Calculated properties

crystal; space group; system; method; remark; volume [Å³/atom]; experimental value
triclinic CsF6GaSn; P1; -; HSE06; -; 19.2; -
D022 TaNi3; I4/mmm; -; LDA; -; 11.5; volume = 12.26 Å³/atom (diffraction)
tetragonal CuH2Hf2; I4/mmm; -; SevenNet-0 (machine-learned potential); doubtful: it relaxed to a cell whose proportions differ from the given one's by over 8%; 12.1; -
tetragonal Au2HgPbTe4; I-42m; -; HSE06; -; 34.0; -
pilsenite (Bi4Te3); R-3m; at 1.5 GPa; r2SCAN+D3(BJ); -; 33.5; Bi4Te3 (R-3m) at ambient pressure: volume = 34.22 Å³/atom (diffraction)
tetragonal InNaS2; I-42d; -; TM; doubtful: it relaxed to a cell whose proportions differ from the given one's by over 8%; 25.1; InNaS2 (R-3m): volume = 20.76 Å³/atom (diffraction)
YFClI; R3m; -; SevenNet-l3i5+D3(BJ) (machine-learned potential); -; 24.5; -
rhombohedral BeSe3TeZn3; R3m; -; HSE06; -; 23.1; -
tetragonal MgGa2S4 (magnesium gallium sulfide); P-42m; -; r²SCAN; -; 22.0; MgGa2S4 (C2/c): volume = 20.81 Å³/atom (diffraction)
monoclinic ordered In0.25Ga0.25Al0.5P; Cm; -; HSE06; -; 21.7; -
1T-HfS2; P-3m1; -; r2SCAN+D3(BJ); -; 22.4; -
trigonal LiLuSTe; P3m1; -; rSCAN; -; 25.6; -
PdCu4Sb; F-43m; -; MACE-MPA-0 (machine-learned potential); -; 14.2; -
tetragonal CHfMo3N3; P4mm; -; r²SCAN; -; 10.6; -
tetragonal CuGa2LiSe4; I-4; -; PBEsol; -; 22.1; -
tetragonal BeTe (beryllium telluride); P4_2/mnm; -; PBEsol; -; 23.1; -
Ta3TiW4; P4/mmm; -; vdW-DF3-opt1; -; 16.3; -
triclinic GaInS2SeTeZn; P1; -; WC; -; 25.6; -
Cd3Hg2S5; R3m; -; SevenNet-l3i5+D3(BJ) (machine-learned potential); -; 25.6; -
orthorhombic AgPt2Zn; Pmmm; -; HSEsol+SOC; -; 14.8; -
tetragonal AuI4In; I-4; -; HSE06; -; 44.9; -
Mo4Pt3Cu; Cmm2; -; r²SCAN; -; 14.8; -
VCu2Zn; P4/mmm; -; r²SCAN; -; 12.4; -
orthorhombic AsLaMn2Sb; Cmcm; -; PET-OMat-S (machine-learned potential); doubtful: it relaxed to a cell whose proportions differ from the given one's by over 8%; 20.1; -
trigonal C5Si3TiW; P3m1; -; r²SCAN; -; 11.4; -
monoclinic ClN2Sr2; C2/c; -; r2SCAN-L; -; 19.9; -
cubic LaRhTe; F-43m; -; rev-vdW-DF2; -; 26.1; -
tetragonal ordered Ge0.6Si0.4; I4_1/amd; -; PBEsol; -; 21.6; -
tetragonal Cu4IrMg2Pt; I4/mmm; -; HSE06; -; 13.7; -
trigonal ordered TaTe1.5Se0.5; P-3m1; -; HSE06+D3(BJ); -; 23.5; -
tetragonal Cd3FeIr2; P4/mmm; -; MACE-MPA-0 (machine-learned potential); not the ground state; 16.8; -
hexagonal BrHSSr; P6_3mc; -; HSE06; -; 30.1; -